Calculated properties

* Co7Si (space group Fmm2): r²SCAN bulk elastic modulus 214 GPa
* Mn3FeV2F12 (space group P2): r²SCAN+U bulk elastic modulus 92 GPa
* Zn3Fe14O24 (space group Imm2): r²SCAN+U bulk elastic modulus 164 GPa
* Bi2Se (space group P-3m1): r²SCAN+rVV10 bulk elastic modulus 37 GPa
* NiPdGe (space group P4/nmm): r²SCAN bulk elastic modulus 177 GPa
* Mn2IrPt (space group P4/mmm): r²SCAN bulk elastic modulus 193 GPa
* Mo2Si (space group I4/mcm): r²SCAN bulk elastic modulus 260 GPa
* La2MoO6 (space group P-3): r²SCAN bulk elastic modulus 139 GPa
* GaGe2Bi (space group R3m): r²SCAN bulk elastic modulus 52 GPa
* LaFe5P3 (space group Cmcm): r²SCAN bulk elastic modulus 116 GPa
* Mn3GaB (space group Pm-3m): r²SCAN bulk elastic modulus 103 GPa
* Ga4Mg7 (space group P-6m2): r²SCAN bulk elastic modulus 52 GPa
* O8Os2Pb3 (space group P2): r²SCAN bulk elastic modulus 101 GPa
* NiAs-type FeS (space group P63/mmc): r²SCAN+rVV10 bulk elastic modulus 104 GPa [measured: bulk modulus = 54.3 GPa (FeS V (HPP), 1000 K, high-pressure phase, EOS fit extrapolated to 0.1 MPa, K' fixed at 4, X-ray diffraction compression)]
* hexagonal Cr2N: PBEsol bulk elastic modulus 316 GPa [measured: bulk modulus = 275 GPa (powder, synchrotron X-ray diffraction in a diamond anvil cell)]
* wolframite-type MnMoO4 (space group P2/c): r²SCAN bulk elastic modulus 130 GPa
* GeHfRu2 (space group Fm-3m): r²SCAN bulk elastic modulus 233 GPa
* MgSn3Te4 (space group Pm-3m): r²SCAN+rVV10 bulk elastic modulus 48 GPa
* Fe3Te (space group P6_3/mmc): r²SCAN bulk elastic modulus 73 GPa
* Ni4AgZn4Al (space group P4/mmm): r²SCAN+rVV10 bulk elastic modulus 156 GPa
* Ti13Mn5Cu6O4 (space group Cm): r²SCAN bulk elastic modulus 147 GPa
* LuY3Cu4Ge4 (space group P63mc): r²SCAN+rVV10 bulk elastic modulus 95 GPa
* CCo3Ga (space group Pm-3m): r²SCAN bulk elastic modulus 220 GPa
* C2Fe2Nb (space group P-1): r²SCAN+rVV10 bulk elastic modulus 160 GPa
* Cr2Ge3MnTi3 (space group Amm2): r²SCAN bulk elastic modulus 121 GPa
* Co4Ni3Pd (space group P4/mmm): r²SCAN bulk elastic modulus 213 GPa
* Co3O8Zn2 (space group P6_3mc): r²SCAN+U bulk elastic modulus 179 GPa
* CLuMn (space group P4_2/mmc): PBEsol bulk elastic modulus 132 GPa
* La2O3 (space group R-3c): r²SCAN bulk elastic modulus 106 GPa [measured: La2O3 (A-type hexagonal, P-3m1): bulk modulus = 113 GPa]
* Ba4Mn2O11SbTi (space group I4_1md): r²SCAN bulk elastic modulus 125 GPa
* NbMn4P2 (space group P42/mnm): r²SCAN bulk elastic modulus 153 GPa
* Be3N2 (space group Ia-3): r²SCAN+rVV10 bulk elastic modulus 228 GPa